DFT results

## HfF4 (#15)
DFT (r2SCAN) results
formation energy per atom: -4.11 eV atom⁻¹
observed: formation enthalpy = -461.4 kcal/mol (monoclinic, 298 K)

## Sn(SeO4)2 (0001) surface (#147), against: water
band alignment (HSE06, as a correction to r²SCAN) results
height of the HSE06 conduction band edge above the water reduction level at pH 7: -2.50 eV
VBM offset below the O₂/H₂O redox level at pH 7 (HSE06): 5.26 eV
HSE06 minimum band-edge margin for overall water splitting at neutral pH: -2.50 eV

## LiNbO3-type MgTiO3 (R3c)
hybrid DFT (HSE06) results
net magnetization: 0.00 μB/atom

## M'-YTaO4 (#13)
hybrid DFT (HSE06) results
calculated E_g (direct): 6.12 eV
observed: YTaO4 (C2/c): optical gap = 5.0 eV (single crystal, absorption edge from Tauc plots of polarized transmittance)

## Sc2VC2 (#15)
DFT (r2SCAN) results
net magnetization: 0.00 μB/atom

## Zn3BeS4 (I-42m)
r²SCAN+rVV10 results
incompressibility: 85 GPa

## Zn2BeO3 (#44)
the study of doping limits (r²SCAN, against HSE06's band edges) results
n-type dopability limit below the conduction-band minimum (CBM): -0.80 eV
p-type Fermi level limit above E_v: 0.35 eV
lower of the n-type and p-type doping limits: -0.80 eV

## tetragonal Ta5Si3, chlorine interstitial defect (Cl_i)
DFT (r2SCAN) results
binding energy (BE) of one additional Cl atom: -4.51 eV
V(host + one Cl atom) − V(host): 19.9 Å3
change in total magnetic moment of the cell on adding one Cl atom: 0.00 μB

## β′-TaRu (211) surface
DFT (r2SCAN) results
work function φ: 4.13 eV

## AgAlTeS (#24)
hybrid DFT (HSE06) results
calculated E_g (direct): 2.12 eV
calculated band-gap energy (incl. SOC): 1.90 eV

## quadruple perovskite LaCu3Cr4O12
r²SCAN+U results
calculated band gap: 0.56 eV

## Ba3ZnGe2 (#14)
r²SCAN+rVV10 results
net magnetization: 0.00 μB/atom

## CsPr2Ag3Te5 (#63)
r²SCAN+rVV10 results
ρ_calc: 6.45 g cm⁻³
energy relative to competing phases: -12 meV atom⁻¹

## Sr2AlSbO6 (#225)
hybrid DFT (HSE06) results
calculated E_g (direct): 4.23 eV

## Er3Cu3Sb4 (I-43d)
HSE06 with spin-orbit coupling where it matters, at 300 K results
remark: without spin-orbit coupling
HSE06 hole DOS mass: 3.58 m_e

## Pd2ZrIn (Fm-3m), (110) surface
DFT (r2SCAN) results
surface formation energy: 1.43 J/m2

## 2H-CuCrO2
r²SCAN+U results
incompressibility: 170 GPa
observed: CuCrO2 (delafossite, R-3m): bulk modulus = 156 GPa (powder, 298 K, 3rd-order Birch-Murnaghan fit, high-pressure XRD)

## ZrTi3N4 (#221)
r²SCAN+rVV10 results
V/N: 10.2 Å^3/atom

## SrScF5 (111) surface (#15)
DFT (r2SCAN) results
ionisation energy: 8.93 eV

## InTe5 (10-1) surface (#8)
r²SCAN+rVV10 results
surface formation energy: 0.36 J/m2

## CdAsP (112) surface (#24)
DFT (r2SCAN) results
surface formation energy: 0.56 J/m2

## Y8Si11 (#44)
DFT (PBEsol) results
incompressibility: 96 GPa

## Li2CuCo2O6 (#12), neutral oxygen-site vacancy (V_O), O-rich regime
DFT (r2SCAN) results
formation energy: 2.27 eV

## GeAs2Te4 (#166)
r²SCAN+D4 results
calculated E_g (direct): 0.52 eV